monoclinic MoO₂ by HSE06+D3 → E_f -1.86 eV/atom [measured: formation enthalpy -588.9 kJ/mol (298 K)]
Bi₄GeTe₇ [P-3m1] by LAK → E_f -0.12 eV/atom [measured: formation enthalpy -191 kJ/mol]
orthorhombic SiSe₂ [Ibam] by PBEsol → E_f -0.41 eV/atom [measured: formation enthalpy -180 kJ/mol (298 K, thermochemical tables)]
antifluorite Rb2S [Fm-3m] by r²SCAN → E_f -1.21 eV/atom [measured: formation enthalpy -1.25 eV/atom (298 K)]
SrMg₃SiN₄ [I4₁/a] by PBEsol → E_f -1.08 eV/atom
NaCl-type YbP by SCAN → E_f -1.37 eV/atom
BeAl₂O₄ [Pnma] by HSEsol → E_f -3.19 eV/atom [measured: formation enthalpy -2301 kJ/mol, or -3.407 eV/atom (298 K, Kubaschewski's thermochemical tables)]
chalcopyrite CdSiAs₂ by PBE → E_f -0.13 eV/atom [measured: formation enthalpy -74.5 kJ/mol]
Cr3Si-type Nb₃Al by PET-OMat (a learned potential that was trained on PBE), at its own relaxed structure and not DFT's → E_f -0.18 eV/atom [measured: formation enthalpy -77 kJ/mol, or -0.2 eV/atom (powder, 298 K, Knudsen effusion vapour pressure)]
NdTe₂ [P4/nmm] by MS2 → E_f -1.35 eV/atom
rhombohedral Bi₂Se₃ by PBEsol → E_f -0.37 eV/atom [measured: formation enthalpy -33.9 kcal/mol (298 K, vapour pressure)]
tetragonal CsAuCl3 perovskite [I4/mmm] by r²SCAN → E_f -1.27 eV/atom
Os₂Si₃ [Pbcn] by PBE → E_f -0.43 eV/atom [measured: formation enthalpy -49.5 kcal/mol (298 K)]
NaLuS₂ [R-3m] by PBEsol → E_f -1.85 eV/atom
full-Heusler Ni2HfSn [Fm-3m] by BLYP → E_f -0.35 eV/atom
GdPd₃ [Pm-3m] by PET-OMat (a learned potential that was trained on PBE), at its own relaxed structure and not DFT's → E_f -0.83 eV/atom [measured: formation enthalpy -319 kJ/mol (powder, direct synthesis calorimetry)]